| crystal | symmetry | system | functional | remark | result | measured |
|---|---|---|---|---|---|---|
| titanium orthosilicate | I4$_{1}$md | - | LDA | - | volume 8.9 Å³ per atom | - |
| GaAl$_{6}$P$_{7}$ | R3m | - | GFN1-xTB (tight binding) | - | volume 21.6 Å³ per atom | - |
| ordered Ta$_{1.5}$Nb$_{0.5}$O$_{5}$ | Pm | uniaxial [001] strain of +0.5% | PBE | - | volume 14.2 Å³ per atom | - |
| AlB$_{4}$N$_{4}$P | R3m | (0001)-plane biaxial strain: +1.5% | MACE-MPA-0 (machine-learned potential) | - | volume 8.1 Å³ per atom | - |
| K2NiF4-type distrontium stannate | I4/mmm | (001)-plane biaxial strain: +0.75% | HSE06@PBE | - | calculated band gap 4.06 eV | unstrained Sr2SnO4 (Cmce): optical gap = 4.6 eV (roughly, at an unstated temperature, by optical absorption) |
| Pd$_{2}$Au$_{2}$In$_{3}$Sn | Amm2 | uniaxial [001] strain of +1.2% | LDA | - | density of states within about 0.4 eV of the Fermi level 0.334 states/eV per atom; uniaxial stress, positive in tension 0.791 GPa | - |
| YInN$_{2}$ | P2$_{1}$/m | (010)-plane biaxial strain: +3% | r2SCAN | doubtful | energy relative to the unstrained cell 22.13 meV/atom | - |
| ordered Ga$_{0.5}$Al$_{0.5}$N | P3m1 | ordered P3m1 structure with 38% unlike-atom pairs | PBE | - | volume 11.2 Å³ per atom | - |
| CdBe$_{5}$Se$_{6}$ | P3m1 | - | HSE06@PBE | - | calculated band gap 2.38 eV | - |
| Ca$_{2}$YTaF$_{12}$ | C222 | in the unit cell of Sr$_{2}$YTaF$_{12}$ | PBE0@PBE | - | calculated smallest direct gap 8.012 eV | - |
| GaAl$_{2}$P$_{3}$ | I$\bar{4}$m2 | - | PBEsol | - | volume 20.6 Å³ per atom | - |
| Ba4As3 | I-43d | -3% uniaxial strain along [001] | PBE+D4 | - | volume 35.1 Å³ per atom | - |
| Mg$_{3}$FeF$_{8}$ | Cmmm | +5.4% [010]/[100] shear strain | TPSS | - | largest spin moment on one atom 3.417 μB | - |
| SrZrN2 | R-3m | -0.8% biaxial strain in the (0001) plane | PBE | - | volume 14.5 Å³ per atom | - |
| Ti$_{2}$N$_{2}$O | Cmc2$_{1}$ | uniaxial [100] strain of -1.5% | PBE | - | lattice constant a 9.942 Å; lattice constant b 6.098 Å; lattice constant c 5.494 Å; density 2.787 g/cm³; mean distance to the nearest neighbour 1.854 Å; shortest distance from N to its first shell of neighbours 1.908 Å | - |
| In6AsSb5 | Cm | - | PBE+D3 | - | energy of formation -0.15 eV per atom | - |
| LaYSc2O6 | R32 | at 8 GPa | MACE-MPA-0 (machine-learned potential) | - | volume 12.5 Å³ per atom | - |
| In2GaN3 | Cm | - | PBE | - | energy of formation -0.07 eV per atom | - |
| antiperovskite Fe$_{3}$RhN | Pm$\bar{3}$m | (001) in-plane biaxial strain of +1%, no out-of-plane cell relaxation | r2SCAN | - | density of states within about 0.2 eV of the Fermi level 0.666 states/eV per atom; spin polarisation near the Fermi level -79.55 %; largest spin moment on one atom 2.950 μB | - |
| ordered Si$_{2.5}$Ge$_{0.5}$N$_{4}$ | Pm | (001)-plane biaxial strain: +1.5% | r2SCAN | - | calculated band gap 4.44 eV | - |
| Gd2Fe7P4 | Pmn21 | - | PBE+U | - | largest spin moment on one atom 6.880 μB | - |
| Na2CuP | Cmcm | - | PET-OMat-S (machine-learned potential) | - | volume 19.8 Å³ per atom | volume = 20.05 Å³/atom (diffraction) |
| TiCoGe | P$\bar{6}$2m | (0001)-plane biaxial strain: -0.8% | PBEsol | - | net moment 0.00 μB per atom | - |
| Al$_{2}$Cu | C2/m | (001)-plane biaxial strain: +0.5% | PBEsol | - | density of states within about 0.2 eV of the Fermi level 0.275 states/eV per atom | - |
| PbHgSe$_{2}$ | R$\bar{3}$m | - | PET-MAD-S 1.6 (machine-learned potential) | - | volume 26.5 Å³ per atom | - |
| PtTe2 | P-3m1 | - | vdW-DF-cx | without LO-TO splitting | top optical phonon 167 cm⁻¹ | - |
| SnReO$_{5}$ | Amm2 | - | SCAN | - | calculated band gap 0.00 eV | - |
| SiGe | Pmma | - | PBE | without LO-TO splitting | top optical phonon 468 cm⁻¹ | Si0.5Ge0.5 (diamond-type random alloy, Fd-3m): highest zone-centre phonon = 490 cm⁻¹ (film, 300 K, Raman scattering) |
| HfZrRuN$_{3}$ | P$\bar{3}$m1 | - | PBE | - | energy of formation -0.96 eV per atom | - |
| Ti$_{2}$Mo$_{2}$CN | I$\bar{4}$m2 | under 3 GPa | PBEsol | - | calculated band gap 0.00 eV | - |
| LuTe | P63/mmc | - | PBEsol | - | density 9.536 g/cm³; mean distance to the nearest neighbour 2.993 Å; lattice constant a 3.992 Å; lattice constant c 7.634 Å; shortest distance from Lu to another atom 2.993 Å | - |
| normal spinel magnesium indate | - | - | PET-OMat-S (machine-learned potential) | - | volume 13.3 Å³ per atom | - |